SnWO5 (Pm), +4.5% shear strain between [001] and [010]
functional: HSE06@PBE
remark: doubtful: the cells may differ in a second way, such as a distortion that only some of them made, so their differences needn't come from the stated change
computed smallest direct gap: 2.999 eV

W2CrTi3N6 (P-6, hexagonal)
functional: MACE-MPA-0 (machine-learned potential)
volume: 10.2 Å³/atom

tetragonal TiBaO3 (P4mm, tetragonal), -2.4% biaxial strain parallel to (001)
functional: PBE
static dielectric constant: 66.7
experiment: unstrained TiBaO3 (P4mm): static permittivity 1200 (at 1 MHz)

NaLiO (P4/nmm, tetragonal)
functional: PBEsol
lowest optical phonon at the zone centre (negative if imaginary): 171.0 cm⁻¹
mean electronic relative permittivity: 2.990

RbBa2PCl2 (P-6m2), on the lattice of CsBa2PCl2
functional: PBE0
computed smallest direct gap: 2.542 eV

ordered Sn0.5Si0.5O2 (P2, monoclinic)
functional: PBEsol
formation energy: -2.10 eV/atom

KCdF3 (Pm-3m), on the lattice of KZnF3
functional: WC
Poisson's ratio (Hill average): 0.428

SnAl2O5 (P-1, triclinic), +0.8% biaxial strain parallel to (001)
functional: PBE
computed smallest direct gap: 2.299 eV

ordered SrZr0.5Ti0.5O3 (Fm-3m, cubic)
functional: LDA
remark: without LO-TO splitting
highest zone-center phonon frequency: 869 cm-1

NbCr2As12 (C2/c)
functional: PBE
formation energy: -0.12 eV/atom

CuMgClBr3, 2D sheet
functional: PBEsol
lattice constant a: 3.575 Å
lattice constant b: 6.614 Å
mean distance to the nearest neighbour: 2.471 Å
height between the outermost atoms: 3.022 Å

GeSiO4 (Ima2)
functional: r²SCAN
volume: 20.3 Å³/atom

BaMo6S8 (R-3), -1.5% biaxial strain in the (0001) plane, other dimensions held
functional: PBEsol
density of states within about 0.4 eV of the Fermi level: 0.518 states/eV per atom
energy relative to the unstrained cell: 3.985 meV/atom
mean in-plane stress, positive in tension: -2.518 GPa

ferroelectric NbLiO3
functional: PBE
remark: without LO-TO splitting
highest zone-center phonon frequency: 858 cm-1
experiment: NbLiO3 (R-3): highest zone-centre phonon 738 cm⁻¹ (powder, Raman scattering)

MgZn2O3 (C2/m), +0.75% biaxial strain in the (001) plane
functional: MACE-MPA-0 (machine-learned potential)
volume: 10.1 Å³/atom

Sn3Sr2BaO9 (P4/mmm, tetragonal)
functional: PBE
computed smallest direct gap: 0.902 eV

Mo4SSe7 (Cm), +0.8% biaxial strain in the (100) plane
functional: PBE+D3(BJ)
hole mass (harmonic mean over directions): 0.852 m_e
energy relative to the unstrained cell: 1.588 meV/atom
mean in-plane stress, positive in tension: 1.766 GPa

SnCs2Br3I3 (R3m, rhombohedral), -1% biaxial strain parallel to (11-20)
functional: PBEsol
mean electron effective mass: 0.20 m_e

WO3 (P4/nmm), -0.5% biaxial strain in the (100) plane
functional: PBEsol
volume: 13.9 Å³/atom
experiment: unstrained WO3 (P4/nmm): volume 13.83 Å³/atom (diffraction)

CrFeGa2 (P4/mmm), +2.4% uniaxial strain along [110]
functional: MACE-MPA-0 (machine-learned potential)
volume: 13.7 Å³/atom

LiCr2InF8 (I422), -1.2% biaxial strain in the (001) plane
functional: CHGNet 0.3.0 (machine-learned potential)
energy relative to the unstrained cell: 1.404 meV/atom
mean in-plane stress, positive in tension: -1.471 GPa

MoWTaS6, 2D sheet, ε_biax = +2.4% in plane
functional: PBEsol
density of states within about 0.2 eV of the Fermi level: 0.265 states/eV per atom
energy relative to the unstrained cell: 17.55 meV/atom
mean in-plane stress, positive in tension: 3.730 N/m

Li3TaNb2O9 (Cmmm)
functional: PBEsol
volume: 12.1 Å³/atom

ordered Si2.5Ge0.5N4 (Pm, monoclinic), ε_[010] = -2.4%, uniaxial
functional: PET-MAD-S 1.6 (machine-learned potential)
volume: 10.5 Å³/atom